BiSbTe (space group Pnma), Si_Sb center, 1 of 8 replaced / HSE06 hybrid DFT / calculated HOMO-LUMO energy gap ΔE_HL 0.000 eV
La4Ag3AuSi4 (space group Imm2) / PET-OMAD-S (machine-learned potential) (remark: doubtful: the cell and its end members may not have kept one structure) / alloy formation enthalpy from the P63/mmc parent compounds LaAuSi and LaAgSi 1.292 meV per atom
Tl₂MnCl₂Br₄ (space group I4/mmm), neutral Clᵢ center, periodic cell with 36 atoms / GGA-PBEsol (remark: doubtful) / total spin moment per cell 13 μB
Li₅CuO₄ (space group C2/m), neutral Li_Cu center, periodic cell with 40 atoms / r²SCAN+rVV10 / total spin moment per cell 2 μB / largest on-site spin moment 0.437 μB
Zr3Ti3Sn2Pb (space group P-62m) / PET-OMat-S (machine-learned potential) / ΔE_f -0.33 eV per atom
TaW₂Mo₈(001) slab (space group C2/m), 11.9-Å-thick slab / HSE06 hybrid DFT / work function Φ 3.99 eV
zinc tantalate (space group Imm2) / DSH / calculated largest spacing between adjacent energy levels near the Fermi level 5.382 eV / calculated HOMO-LUMO energy gap ΔE_HL 5.382 eV [measured: ZnTa2O6 (Pbcn): band gap 4.36 eV]
Ag₂ClBr(110) slab (space group I4̄2d), 8.5-Å-thick slab / TASK / IP 6.71 eV
TiVO₄ (space group Pmc2₁) / GGA-PBEsol / volume 16.0 A^3/atom
Re2SeTe3 (space group P-1), neutral Re-on-Se antisite, 36-atom cell / r²SCAN+rVV10 / average outward relaxation of the first-neighbor shell around the defect -0.023 Å / maximum host-atom displacement 0.102 Å
Ga₆Te₄SeS, neutral V_Te center (site 4 of 4) in a sheet, periodic cell with 60 atoms / r²SCAN+D4 (remark: doubtful) / electron affinity 4.30 eV
Ti₂Nb₂CN₃ (space group P4mm), P_N center (site 3 of 3), 1 of 12 replaced / r2SCAN meta-GGA / electronic density of states near the Fermi level (within about 0.4 eV) 0.450 states/eV per atom
Ga₂AlN₂As(100) slab (space group Imm2), 5.1-Å-thick slab / HSE06 hybrid DFT / work function Φ 4.23 eV
SrYSb (space group I4/mmm) / DFT-LDA (remark: doubtful: it includes the strain energy of another functional's geometry) / ΔE_f -0.88 eV per atom
Ba₄SbBr₅ (space group C2/m), Se_Br center (3-fold site), 1 of 15 replaced / HSE06 hybrid DFT / calculated largest spacing between adjacent energy levels near the Fermi level 1.340 eV / calculated HOMO-LUMO energy gap ΔE_HL 0.860 eV / total spin moment per cell 1 μB / largest on-site spin moment 0.284 μB
Cu₂ZnSiO₄ (space group C2/m), S_O center (4-fold site), 1 of 16 replaced / AM05 (remark: doubtful: it includes the strain energy of another functional's geometry) / substitution energy E_sub 3.55 eV
Zn₃GeSb₄ (space group I4̄2m) / r2SCAN meta-GGA / electronic density of states near the Fermi level (within about 0.4 eV) 0.455 states/eV per atom
Mo₃WCr₂Pd₂N₂ (space group Fmmm) / GGA-PBEsol / ΔE_f -0.22 eV per atom
Sr₂IrGa₂(010) slab (space group C2/m), 6.5-Å-thick slab / PET-OMat-S (machine-learned potential) / surface energy per unit area 0.68 J/m²
Sc₄C₃ (space group I4̄3d), Mo_Sc center, 1 of 16 replaced / HSE06 hybrid DFT / calculated largest spacing between adjacent energy levels near the Fermi level 0.320 eV / calculated HOMO-LUMO energy gap ΔE_HL 0.000 eV
CsVCl₆ (space group F4̄3m), Sn_V center, 1 of 4 replaced / PBEsol+U (remark: doubtful) / total spin moment per cell 0.000 μB / largest on-site spin moment 0.000 μB
SrPdTe(112̄0) slab (space group P6̄m2), 9.2-Å-thick slab / GGA-PBEsol / IP 3.80 eV
In₄AlP₅(100) slab (space group I4̄m2), 4.1-Å-thick slab / HSE06 hybrid DFT / calculated smallest valence-to-conduction band gap at the same k-point 2.654 eV [measured: Al0.2In0.8P (P63mc): band gap 1.8 eV (nanostructure, 300 K, broad cathodoluminescence peak assigned to the shell)]
NbS2 (space group R3m), sheet, 1 layer / r²SCAN+D3(BJ) / work function Φ 5.42 eV
TiWP₂ (space group P3̄m1), neutral Tiᵢ center, supercell size: 36 atoms, reference: pure elements / r²SCAN+SOC / ΔE_f 3.17 eV
WMo₃Se₄Te₄, neutral Mo_Se center (site 3 of 4) in a sheet, periodic cell with 72 atoms / GGA-PBEsol / total spin moment per cell 2 μB / largest on-site spin moment 1.105 μB
La2SnGe2 (space group P4/mbm), neutral Sn-on-Ge antisite, 30-atom cell / r²SCAN+D3(BJ)-ATM / electronic density of states near the Fermi level (within about 0.4 eV) 0.429 states/eV per atom
YZrAs(100) slab (space group I4/mmm), 4.0-Å-thick slab / r²SCAN+D3(BJ) / electronic density of states near the Fermi level (within about 0.2 eV) 1.343 states/eV per atom
Sr₃InO (space group Pm3̄m) / HSE06 hybrid DFT / electronic density of states near the Fermi level (within about 0.4 eV) 0.535 states/eV per atom
Ga₃Al₅P₅Sb₃ (space group Pmm2), Si_Al center (site 2 of 5), 1 of 10 replaced / r2SCAN meta-GGA / cell parameter a 4.078 Å / unit-cell parameter b 4.035 Å / length of lattice vector c 22.71 Å / doped-site bond distance d_avg, averaged over the 4 nearest neighbours 2.451 Å / per-atom volume change ΔV/V_0 -0.469 %
Nb₂Co₃Cu (space group R3̄m), neutral Cu_Nb center, supercell size: 24 atoms, reference: pure elements / r2SCAN meta-GGA (remark: doubtful: the cells may be in different spin or electronic states, so their differences needn't come from the stated change) / ΔE_f -1.67 eV
Au₅In₂(001) slab (space group C2/c), 11.3-Å-thick slab / GGA-PBEsol / work function Φ 4.48 eV